cesium monoxide (Fm-3m)
functional: PBE
density: 4.85 g/cm3
E_compound − E_competing phases: 107 meV/atom
cohesion energy: 2.39 eV atom⁻¹
measured: Cs2O (CdCl2 type, R-3m): density = 4.69 g/cm³ (pycnometric); Cs2O (R-3m): cohesive energy = 2.58 eV per atom (heats of formation)

RbScO2 (R-3m)
functional: HSE06
calculated min. direct gap: 5.32 eV
density: 4.61 g/cm3
E_compound − E_competing phases: 17 meV/atom

TlCdICl2 (C2/c)
functional: r2SCAN+rVV10
E_compound − E_competing phases: 47 meV/atom

paraelectric tin hexaselenohypodiphosphate (P2_1/c)
functional: HSE06+D3
calculated min. direct gap: 1.72 eV
density: 5.37 g/cm3
E_compound − E_competing phases: -3 meV/atom
measured: band gap = 1.73 eV (single crystal), density = 5.056 g/cm³ (single crystal, calculated from X-ray cell)

LaSbTe (Pnma)
functional: r²SCAN
density: 6.75 g/cm3
E_compound − E_competing phases: -90 meV/atom
cohesion energy: 4.40 eV atom⁻¹
electronic DOS g(E_F): 0.03 per eV per atom

RbPbCl2F (Amm2)
functional: HSE06
E_f: -1.9 eV atom⁻¹

ThNH (Pnma)
functional: r2SCANh
average volume per atom: 14 Å3/atom

rhenium(VI) oxide (P-31c)
functional: PBE
density: 8.02 g/cm3
E_compound − E_competing phases: 91 meV/atom
cohesion energy: 5.88 eV atom⁻¹
electronic DOS g(E_F): 0.28 per eV per atom
measured: ReO3 (cubic, Pm-3m): density = 7.424 g/cm³ (293 K, X-ray density)

GdBi2O4Br (P4/mmm), pH: 7
functional: a Pourbaix diagram (r2SCAN+rVV10, with tabulated energies of ions and oxides)
thermodynamic driving force for aqueous decomposition at pH 7 and a potential of 0.8 V: 0.00 eV atom⁻¹
fraction of non-O, non-H atoms dissolved or released as gas at pH 7 and 0.8 V: 0.0 %
V(O-containing solid products)/V(parent) at pH 7, E = 0.8 V: 0.0

Ra2PbPoO6 (C2/m)
functional: r2SCAN with spin-orbit coupling
r2SCAN spin splitting at the valence band maximum: 0.000 meV
r2SCAN Rashba coefficient α_R at the valence band maximum: 0.00 eV Å
spin splitting at the bottom of the conduction band with the r2SCAN meta-GGA: 0.000 meV
α_R (CBM, r2SCAN): 0.00 eV Å
valley splitting at the valence band maximum (r2SCAN): 0.000 meV

beta-quartz-type beryllium difluoride
functional: r²SCAN
average volume per atom: 12 Å3/atom
measured: volume = 12.43 Å³/atom (diffraction)

La2I3 (C2/m)
functional: r2SCAN+rVV10
calculated bandgap: 0.2 eV

Lu6TeO12 (R-3)
functional: r²SCAN
density: 9.33 g/cm3
E_compound − E_competing phases: -38 meV/atom
cohesion energy: 6.65 eV atom⁻¹

Na4In3I13 (P-43m)
functional: PBE
E_f: -0.8 eV atom⁻¹

ScMgNi4 (R-3m)
functional: PBE
magnetization M: 0.0 μ_B/atom

Na2LiCuSe2 (Ibam)
functional: PBE
magnetization M: 0.0 μ_B/atom

YbOCl (P213)
functional: PBEsol
f-electron excitation energy to the unoccupied bands in the Hubbard-I approximation: 7.8 eV

Sc2ClF5 (Cmmm)
functional: r2SCAN+rVV10
shear modulus G: 23 GPa
Young's modulus: 60 GPa

KAuTe2 (P4/mbm)
functional: HSE06
calculated min. direct gap: 1.57 eV

Ca3Mg3Sb4 (R3m)
functional: r²SCAN
E_f: -0.9 eV atom⁻¹

MnSb2O6 (P-31m)
functional: HSE06
calculated bandgap: 2.6 eV
measured: MnSb2O6 (P321): band gap = 1.78 eV (nanostructure, photoacoustic spectroscopy)

PtXeF6 (P-1)
functional: r2SCAN+D4
lattice energy U_L: 157.2 kJ mol⁻¹

MnFe4Al8 (I-42m)
functional: r²SCAN
largest local moment: 2.97 μB
saturation magnetization: 0.00 T
absolute spin polarisation at the Fermi level: 0.0 %
energy of the lowest non-ferromagnetic order relative to the ferromagnetic state: -45 meV per magnetic atom

MgFe2TeCl4 (C2)
functional: r2SCAN+U
largest local moment: 3.46 μB
saturation magnetization: 0.00 T
energy of the lowest non-ferromagnetic order relative to the ferromagnetic state: -104 meV per magnetic atom

Cs3CoO3(O2) (Imma)
functional: r2SCAN+U
average volume per atom: 26 Å3/atom

Na2Ni3O6 (C2/m)
functional: r²SCAN
calculated min. direct gap: 0.61 eV

α-zirconium nitride iodide
functional: HSE06
calculated bandgap: 2.2 eV

Bi2Hf5S13 (P2/m)
functional: r2SCAN+rVV10
magnetization M: 0.0 μ_B/atom

CaRu2Os2B4 (P-4)
functional: PBE
density: 9.73 g/cm3
E_compound − E_competing phases: 2 meV/atom
cohesion energy: 6.68 eV atom⁻¹
electronic DOS g(E_F): 0.92 per eV per atom

Na2HgF6 (P-31m)
functional: r²SCAN
E_f: -1.9 eV atom⁻¹

Ba4Fe2Te5I4 (I4/m)
functional: r2SCAN+rVV10
density: 5.36 g/cm3
cohesion energy: 3.84 eV atom⁻¹

potassium hexachloroniobate(IV) (P4/mnc)
functional: r2SCAN+rVV10
average volume per atom: 26 Å3/atom